Simulation summary

Task: estimate the GW (G0W0@HSE06) result for trigonal ordered Sb2S1.5SeTe0.5 (No. 156) (uniaxial ε_[1-100] = +1.5%, ε⊥ = 0).
Answer: computed lowest direct band-gap energy E_dir 0.838 eV

Task: estimate the r2SCAN result for orthorhombic vanadium monoboride (No. 62).
Answer: average volume per atom 9.0 Å^3/atom
In experiments on VB (Cmcm), the volume is 9.43 Å³/atom (diffraction).